Task: estimate the PBEsol result for MgNb2O6 (magnesium metaniobate) (P-421m).
Answer: m_h* (harmonic average over directions) 2.197 m_0 and energy relative to the ordered P42/mnm structure 5.377 meV/atom

Q: What does RPBE give for ScTaO4 (scandium orthotantalate) (P21/c) (remark: doubtful: it includes the strain energy of another functional's geometry)?
A: The formation energy per atom is -3.03 eV/atom.

Task: estimate the PET-MAD-S 1.6 (machine-learned potential) result for alpha-Ti (P63/mmc) (+2.4% biaxial strain in the (0001) plane).
Answer: elastic strain energy 12.78 meV/atom and mean biaxial stress (tension positive) 4.795 GPa

Q: What does PBE+U give for K4NiCo2O6 (C2/m)?
A: The formation energy per atom is -1.48 eV/atom.

Task: estimate the PBEsol result for delafossite CuScO2 (R-3m) (at a pressure of 3 GPa).
Answer: dilatation ΔV/V -2.025 %

Q: What does PBE give for Cu2BaSe2 (I4/mmm)?
A: The cell volume per atom is 22.1 A^3/atom.
In the lab, Cu2BaSe2 (I4/mmm) shows a volume of 21.52 Å³/atom (diffraction).

Task: estimate the PBEsol result for WNbSi4 (Cmmm).
Answer: formation energy per atom -0.52 eV/atom

Task: estimate the vdW-DF-cx result for Al2RuBiO6 (R3) (at a pressure of 5 GPa).
Answer: cell volume per atom 10.3 A^3/atom

Q: What does MACE-MPA-0 (machine-learned potential) give for NiMn (P-6m2) (remark: not the ground state)?
A: The cell volume per atom is 11.0 A^3/atom.
Measurements on NiMn (P4/mmm) find a volume of 11.89 Å³/atom (diffraction).

Q: What does PW91 give for TaHfN2 (P4/mmm) (remark: doubtful: it includes the strain energy of another functional's geometry)?
A: The formation energy per atom is -1.50 eV/atom.

Q: What does rev-vdW-DF2 give for SiI4 (tetraiodosilane) (P-43m) (remark: without LO-TO splitting)?
A: The top zone-centre optical mode is 368 cm-1.

Q: What does PBEsol give for ZnPdSrGe2 (I-4m2) (uniaxial strain ∥ [100]: +3%, transverse dimensions constant)?
A: The density of states within about 0.2 eV of the Fermi energy is 0.336 states/eV per atom, the elastic strain energy is 7.884 meV/atom and the σ (uniaxial, tension positive) is 4.025 GPa.

Task: estimate the PBEsol result for CoF2 (cobalt difluoride) (P42/mnm) (biaxially strained by -4.5% in the (001) plane).
Answer: perpendicular strain ε_⊥ along the (001) normal 4.496 %

Task: estimate the PET-OMat-S (machine-learned potential) result for CaSr (Pmma).
Answer: Hill shear modulus 5.72 GPa, Young's modulus E in the Hill approximation 15.07 GPa, isotropic Poisson ratio (VRH) 0.317, polycrystalline longitudinal elastic wave velocity v_l 3.119 km s⁻¹, transverse acoustic velocity v_T in polycrystalline form 1.614 km s⁻¹ and Θ_D (elastic) 147.7 K

Q: What does PBE give for Ni3PtCo3Fe (P4mm) (+1% [001] uniaxial strain)?
A: The cell volume per atom is 11.7 A^3/atom.

Q: What does LDA give for Mo2Se3Te (P3m1) (biaxially strained by -0.8% in the (0001) plane)?
A: The calculated direct gap E_g,dir is 1.201 eV.
In the lab, Mo2Se3Te (alloy, P63/mmc) shows an optical gap of 1.42 eV (1 layer, photoluminescence peak).